Q: What does MACE-MPA-0+D3(BJ) (machine-learned potential) give for pyrite-type SiN2 (+1% uniaxial strain parallel to [110])?
A: The cell volume per atom is 7.3 Å³/atom.

Measurements on NbO2 (I41/a) at ambient pressure find a volume of 11.68 Å³/atom (diffraction).
Task: estimate the DFT (PBEsol) result for rutile niobium dioxide (at 2.5 GPa).
Answer: cell volume per atom 11.5 Å³/atom